Simulation summary

Crystal, Space group, Case, experiment, Theory, Remark, Result
orthorhombic Al3P2As, "Imm2, no. 44", -, -, DFT (PBE), -, reciprocal of the direction-averaged inverse hole effective mass 0.309 mₑ; Hill shear modulus 44.62 GPa; polycrystalline Young's modulus (Hill) 112.3 GPa; Poisson's ratio νH in the Hill approximation 0.258; calculated Vickers hardness (empirical relation) 6.738 GPa
α-SnSe, Pnma, -1.6% biaxial strain in the (100) plane, -, DFT-LDA, without LO-TO splitting, highest phonon wavenumber at q = 0 (without LO–TO splitting) 179 cm-1
In3Se2S, -, sheet, -, DFT (PBEsol), -, me* 0.20 mₑ
SnGe4SSe4, C2/m, +1% biaxial strain in the (001) plane, -, PET-OMAD-S (machine-learned potential), -, ΔE vs. the undeformed cell 1.358 meV per atom; avg. in-plane stress (+ = tension) 0.986 GPa
tetragonal Cu2GaVSe4, "I-4, no. 82", -, -, PET-OMat-S (machine-learned potential), -, V/N 22.5 Å3/atom
orthorhombic LiAgGeO3, "Pmm2, no. 25", -, -, r2SCAN meta-GGA, -, calculated VBM–CBM gap 0.92 eV
trigonal ordered Ga0.25Al0.75N, "P3m1, no. 156", -, "Ga0.25Al0.75N (alloy, wurtzite, P63mc): band gap 5.25 eV (film, 300 K, deep-UV photoluminescence)", DFT-LDA, -, calculated minimum direct energy gap 3.525 eV
rhombohedral NiPd, "R-3m, no. 166", -, -, DFT (PBEsol), -, V/N 12.7 Å3/atom
rhombohedral Hf5CN4, "R-3m, no. 166", -, -, DFT (PBEsol), -, ΔHf -1.98 eV/atom
Pb3HfTi2O9, Cmmm, -, -, r2SCAN meta-GGA, -, calculated minimum direct energy gap 2.488 eV
AlN (aluminum nitride), -, atomically thin sheet, -, DFT (PBE), -, IP 5.32 eV
tetragonal NbTiCr2N2, "P4mm, no. 99", -, -, PET-OMat-S (machine-learned potential), -, elastic tensor component C44 115.7 GPa; Poisson's ratio νH in the Hill approximation 0.264; polycrystalline longitudinal sound velocity 8.087 km/s; vt (polycrystal) 4.577 km/s; Debye temperature from elastic constants 682.6 K
LiCl, Pm-3m, -, -, r2SCAN+D4, -, total energy with respect to the NaCl-type structure 306.4 meV per atom
monoclinic Nb2TiMoO8, "Cm, no. 8", -, -, DFT-LDA, not the ground state, net magnetization 0.00 μB per atom
monoclinic In8TeSeS6, "Cm, no. 8", (010)-plane biaxial strain: -0.5%, -, DFT (PBE), -, maximum first-shell Se–neighbour separation r_max 2.687 Å
monoclinic ordered Al0.75Ga0.25P, "Cm, no. 8", uniaxial strain ε = +2.4% along [010], -, DFT (PBE), -, calculated VBM–CBM gap 1.49 eV
PdNi6Cu2Sn3, P-3m1, at 3 GPa, -, r2SCAN meta-GGA, -, calculated VBM–CBM gap 0.00 eV
rhombohedral InGaO3, "R-3, no. 148", shear strain of +1.12% between the [1-100] and [11-20] directions, -, DFT (PBE), -, ΔE vs. the undeformed cell 0.361 meV per atom; shear stress σs 0.849 GPa
MoReS4, -, atomically thin sheet, -, revPBE, -, electronic density of states near the Fermi level (within about 0.2 eV) 0.496 states/eV per atom
tetragonal MoPt2Ni3Si6, "P4mm, no. 99", -, -, DFT (PBEsol), -, ΔHf -0.51 eV/atom
trigonal B2AlAsSb2, "P3m1, no. 156", -, -, DFT (PBEsol), -, V/N 19.6 Å3/atom
GeC5, P3m1, -, -, HSE06 hybrid DFT, -, calculated VBM–CBM gap 1.79 eV
cubic strontium hafnate, "Pm-3m, no. 221", -, -, PET-OMat-S (machine-learned potential), -, V/N 14.2 Å3/atom
orthorhombic La2Mn3Ag9, "C222, no. 21", -, -, DFT (PBE), -, unit-cell edge length a 5.408 Å; b 10.20 Å; c-axis length 10.19 Å